KScAg₄O₄ in I4̄m2, at a pressure of 10 GPa by PBEsol => me* 0.26 m_0
HgMnTe₂ in P4̄m2, +1.5% biaxial (001) strain at constant perpendicular cell length by PBE => highest spin moment of any atom 4.133 μ_B, energy relative to the unstrained structure 3.248 meV atom⁻¹, direction-averaged in-plane stress σip (positive for tension) 1.078 GPa
GeMoN₂F₄ in Amm2 by PBE+D3(BJ) (remark: doubtful) => cell length b 8.179 Å, c-axis lattice parameter 5.020 Å
MgZn5O6 in Cm, +1.2% uniaxial strain along [001] by rigid-ion Morse (force field) => volume 11.7 Å³/atom
B2 TaRu in Pm3̄m by PBE => density of states within about 0.2 eV of the Fermi energy 1.553 states/eV per atom
ZrSi₂CGe₂ in Imm2 by PBEsol => enthalpy of formation 0.09 eV per atom
HfNb₂VO₈ in Cmmm, +1.6% [001] uniaxial strain by PBEsol => volume 11.5 Å³/atom
In₄GaP₃Sb₂ in R3m by PBEsol => lattice parameter a 4.271 Å, c-axis lattice parameter 52.87 Å, density ρ 5.162 g/cm³, average distance from each atom to its closest neighbor 2.576 Å, d_min(Sb–first shell) 2.644 Å, d_max from Sb to its first coordination shell 2.811 Å
MgZn3O4 in Amm2 by r²SCAN => d_max from O to its first coordination shell 1.987 Å
In2Ga2AlP5 in R3m, at 0.5 GPa by PBE => volumetric strain -0.712 %
NbFeCo3Cu3 in P-4m2 by MACE-MPA-0 (machine-learned potential) (remark: without LO-TO splitting) => highest optical phonon frequency at Γ 238 cm^-1
Al₂PSb in P4̄m2, +2.4% strain along [100], no Poisson relaxation by PBE+D3 (remark: without LO-TO splitting) => highest optical phonon frequency at Γ 373 cm^-1
tetragonal PbTiO3 in P4mm, -3.6% biaxial strain in the (110) plane by PBE => me* 0.75 m_0
Na2S in P63/mmc by r²SCAN => volume 20.1 Å³/atom; vs measured: Na2S (Fm-3m): volume 23.39 Å³/atom (diffraction)
GeSi₂N₄ in Pm by PBE (remark: doubtful: it includes the strain energy of another functional's geometry) => enthalpy of formation -0.73 eV per atom
PbSi₂Ge₃ in I4̄m2, Imm2 site ordering by MACE-MPA-0 (machine-learned potential) => volume 24.6 Å³/atom
TiCo₆Ge₆ in P6/mmm by MACE-MPA-0 (machine-learned potential) => volume 13.1 Å³/atom
LiMn₃O₆ in Cm by PBE+U => lattice parameter a 13.91 Å, cell length b 2.905 Å, c-axis lattice parameter 5.010 Å, β angle of the conventional unit cell 90.40 degrees
YGa₂ in P6/mmm, +1.5% [0001] uniaxial strain by LDA => wavenumber of the lowest-lying optical phonon at the Brillouin zone centre (negative if imaginary) -36.37 cm^-1
Sr2AlTaO6 in C2/m, -1.5% uniaxial strain along [010] by HSEsol => calculated energy band gap 5.08 eV
PbZnO₂ in P4/nmm, biaxially strained by +3% in the (001) plane by PBEsol => wavenumber of the lowest-lying optical phonon at the Brillouin zone centre (negative if imaginary) 25.40 cm^-1
CdZnO₂ in R3m, biaxially strained by -1.5% in the (101̄0) plane by PET-MAD-S 1.6 (machine-learned potential) (remark: without LO-TO splitting) => highest optical phonon frequency at Γ 556 cm^-1
AgCuAuSn in F4̄3m by r²SCAN => average Fermi velocity 11.21 10⁵ m/s
Ta₃NbO₁₀ in Amm2, at a pressure of 3 GPa by PBEsol => d_max from Nb to its first coordination shell 1.979 Å, volumetric strain -3.716 %
L12 AuAg3 in Pm-3m by WC => volume 16.8 Å³/atom
Zn2SSe in P3m1 by PBEsol => volume 20.7 Å³/atom
Sr2Zr2O5Te in I422, at 2 GPa by PBEsol (remark: doubtful) => volume 16.4 Å³/atom
Pb₂HfTiO₆ in P4mm, at a pressure of 20 GPa by PBE => volume 12.2 Å³/atom
InAlSe₃ in C2/m, +4.5% strain along [100], no Poisson relaxation by SevenNet-0 (machine-learned potential) => energy relative to the unstrained structure 8.735 meV atom⁻¹, uniaxial stress (+ tensile, − compressive) 2.313 GPa
SnSi2CGe2 in I-4m2 by PBE => calculated energy band gap 0.00 eV
ZrSi5N8 in R-3m by GFN1-xTB (tight binding) => directional harmonic mean hole mass ⟨1/mh*⟩⁻¹ 0.986 m_0, Voigt–Reuss–Hill shear modulus 148.4 GPa, VRH Young's modulus 365.6 GPa, c11 426.5 GPa, c12 98.68 GPa
V2AuAl4 in Cmcm by PBE => highest spin moment of any atom 0.000 μ_B